{"compound": "As1 In4 P3", "space_group": "Pm, No. 6", "method": "PBE", "ΔE relative to the Cm ordered structure (42% unlike pairs) [meV/atom]": -0.844}
{"compound": "N5 Sc4 V1", "space_group": "R-3m, No. 166", "method": "MACE-MPA-0 (machine-learned potential)", "incompressibility [GPa]": 213}
{"compound": "N1 Ti1", "system": "[001] axis strained uniaxially by -0.5%", "experiment": "unstrained N1 Ti1 (Fm-3m): volume 9.49 Å³/atom (diffraction)", "method": "MEAM (force field)", "mean atomic volume [Å3/atom]": 9.6}
{"compound": "InScSTe2", "system": "sheet", "method": "PBEsol", "cell length a [Å]": 4.034, "mean nearest-neighbour distance [Å]": 2.738, "geometric thickness (center to center of the outermost atoms) [Å]": 6.504, "minimum first-shell coordination distance d_min of Te [Å]": 2.807, "largest Te–ligand distance in the first coordination shell [Å]": 3.086}
{"compound": "Bi1 O3 Rb1", "space_group": "Pm-3m, No. 221", "method": "LAK", "density of states within about 0.2 eV of the Fermi energy [states/eV per atom]": 0.337}
{"compound": "PtCo3SiS2", "space_group": "R-3m", "system": "at 10 GPa", "method": "RPBE", "net spin moment [μ_B/atom]": 0.25}
{"compound": "Nb1 O6 Sc1 Sr2", "space_group": "P4/mmm, No. 123", "method": "PBEsol", "relative energy vs. Amm2 ordering [meV/atom]": 3.456}
{"compound": "Hf1 O8 Zr3", "space_group": "P2, No. 3", "method": "PBE", "mass per unit volume [g cm⁻³]": 6.344, "mean nearest-neighbour distance [Å]": 2.054, "cell length a [Å]": 4.971, "lattice parameter b [Å]": 5.797, "c-axis length [Å]": 5.270, "interaxial angle β in the conventional cell [deg]": 90.30}
{"compound": "Ga1 O4 P1", "space_group": "I-4, No. 82", "method": "MACE-MPA-0 (machine-learned potential)", "second-order elastic constant C44 [GPa]": 20.80, "Voigt-Reuss-Hill Poisson ratio ν_VRH": 0.163, "longitudinal acoustic velocity (polycrystalline average) [km/s]": 4.254, "shear sound speed (polycrystalline) [km/s]": 2.699, "θ_D from the mean sound velocity [K]": 350.6}
{"compound": "Cu1 Pt3", "space_group": "Pmmm, No. 47", "method": "MACE-MPA-0 (machine-learned potential)", "mean atomic volume [Å3/atom]": 14.8}
{"compound": "Ba2ZrSnO6", "space_group": "P4/mmm", "system": "at 8 GPa", "method": "r²SCAN", "mean atomic volume [Å3/atom]": 13.8}
{"compound": "Al1 Ga1 In1 Sb3", "space_group": "P3m1, No. 156", "method": "PET-OMat-S (machine-learned potential)", "incompressibility [GPa]": 42}
{"compound": "Ce3 O8 Ti1", "space_group": "P4/mmm, No. 123", "method": "r2SCAN0", "calculated E_g^dir [eV]": 3.797}
{"compound": "Al1 B1 N2", "space_group": "R3m, No. 160", "system": "+1% strain along the [0001] axis, no transverse cell relaxation", "method": "SCAN", "calculated E_g^dir [eV]": 4.501}
{"compound": "MnP-type PdGe", "space_group": "Pnma", "system": "-0.5% uniaxial strain along [100]", "experiment": "unstrained PdGe (Pnma): volume 15.75 Å³/atom (diffraction)", "method": "SevenNet-0 (machine-learned potential)", "mean atomic volume [Å3/atom]": 16.6}
{"compound": "Al1 Hf1", "space_group": "P4/mmm, No. 123", "system": "in the unit cell of TiAl", "method": "r²SCAN", "density of states within about 0.2 eV of the Fermi energy [states/eV per atom]": 0.623, "average electron speed at the Fermi level [10⁵ m/s]": 5.919, "Voigt–Reuss–Hill shear modulus [GPa]": 93.80, "VRH Young's modulus [GPa]": 242.8, "second-order elastic constant C11 [GPa]": 315.5, "second-order elastic constant C12 [GPa]": 132.7}